Cs2NaAsBr6 in Fm-3m, neutral Cu interstitial, 30-atom cell by r2SCAN meta-GGA → net μ_spin per cell 1 μB, largest local spin magnetic moment μ_spin 0.264 μB
PbI2 in P3m1, two-dimensional (2D) nanosheet, 2L by HSE06+BSE → binding energy of the first direct exciton 0.469 eV
alpha′-Ag3In in Pm-3m by DFT (PBEsol) → mean atomic volume 17.7 Å3/atom [experimental value: volume 17.79 Å³/atom (diffraction)]
Ga3NP2 in Imm2 by AM05 → calculated largest spacing between adjacent energy levels near the Fermi level 0.378 eV, calculated energy of the lowest unoccupied state relative to the highest occupied state 0.378 eV
Y3Pd2 in R-3, point defect Zr_Y (10-fold site), 1-in-18 replacement by HSE06 hybrid DFT → substitution energy E_sub 0.76 eV
γ-Ag9In4, neutral point defect Ag_In (9-fold site), supercell size: 52 atoms by HSE06 hybrid DFT → D(E) averaged from about 0.4 eV below to about 0.4 eV above EF 0.178 states/eV per atom
MnV4PtC2 in Immm by MACE-MPA-0 (machine-learned potential) → θD from elastic constants 442.9 K
Sc5Bi4Te in I4/m, neutral point defect O_i, supercell size: 30 atoms by r2SCAN+D3(BJ) → D(E) averaged from about 0.4 eV below to about 0.4 eV above EF 0.231 states/eV per atom